Crystal & Symmetry & Case & observed & Method & Result \\
\hline
PdNi3Sn4 & Pm & - & - & DFT-PBEsol & ρ 9.242 g/cc; mean NN distance 2.551 Å; unit-cell edge length a 5.864 Å; b-axis lattice constant 3.840 Å; cell length c 6.044 Å; conventional unit cell angle β 90.01 deg \\
SnHg3S4 & P4/mmm & - & - & rev-vdW-DF2 & ρ 8.079 g/cc; mean NN distance 2.761 Å; unit-cell edge length a 3.936 Å; cell length c 11.26 Å; average nearest-neighbor distance at the 3-coordinate Hg site 2.774 Å \\
Ga7P6As & Cm & - & - & DFT-PBEsol & ρ 4.343 g/cc; mean NN distance 2.359 Å; unit-cell edge length a 16.84 Å; b-axis lattice constant 3.870 Å; cell length c 9.470 Å; conventional unit cell angle β 112.0 deg \\
Cd2Bi2O7 & C2/m & - & - & DFT-PBE & ρ 6.514 g/cc; mean NN distance 2.083 Å; unit-cell edge length a 7.065 Å; b-axis lattice constant 9.867 Å; cell length c 5.581 Å; conventional unit cell angle β 98.51 deg \\
ordered Mg0.5Zn0.5O & R-3m & - & - & DFT (r2SCAN) & ρ 5.315 g/cc; mean NN distance 2.107 Å; unit-cell edge length a 3.001 Å; cell length c 14.63 Å; minimum Zn–neighbor distance d_min 2.141 Å \\
Ge5C3 & P-43m & +2% uniaxial strain along [001] & - & DFT-PBE & ρ 5.520 g/cc; mean NN distance 2.113 Å; shortest Ge–X distance (X in the first shell) 2.086 Å; longest center-to-vertex distance in the Ge coordination polyhedron 2.299 Å; mean ε_trans -0.488 % \\
HfPt5 & F-43m & - & - & DFT-PBE & ρ 18.91 g/cc; mean NN distance 2.762 Å; unit-cell edge length a 7.401 Å; mean radius of the first coordination shell around the platinum site 2.811 Å \\
cubic GeTiO3 & - & - & - & DFT-PBE & ρ 4.780 g/cc; mean NN distance 2.102 Å; unit-cell edge length a 3.883 Å; average nearest-neighbor distance at the 12-coordinate Ge site 2.745 Å \\
InI3O9 & P63 & - & a = 9.541, c = 5.266 Å (293 K, diffraction) & DFT-PBEsol & ρ 5.207 g/cc; mean NN distance 1.855 Å; unit-cell edge length a 9.536 Å; average nearest-neighbor distance at the 6-coordinate In site 2.155 Å \\
Mg7Ta & Fm-3m & +3% uniaxial strain along [001] & - & DFT-PBE & ρ 3.430 g/cc; mean NN distance 3.068 Å; shortest Mg–X distance (X in the first shell) 3.068 Å; longest center-to-vertex distance in the Mg coordination polyhedron 3.131 Å; mean ε_trans -1.056 % \\
PbPtBr6 & R-3m & - & - & DFT-PBE & ρ 4.356 g/cc; mean NN distance 2.579 Å; unit-cell edge length a 12.53 Å; cell length c 7.419 Å; mean radius of the first coordination shell around the bromine site 2.510 Å \\
PbSi4CGe4 & Cm & - & - & DFT-PBEsol & ρ 5.132 g/cc; mean NN distance 2.248 Å; unit-cell edge length a 12.93 Å; b-axis lattice constant 3.784 Å; cell length c 9.442 Å; conventional unit cell angle β 119.3 deg \\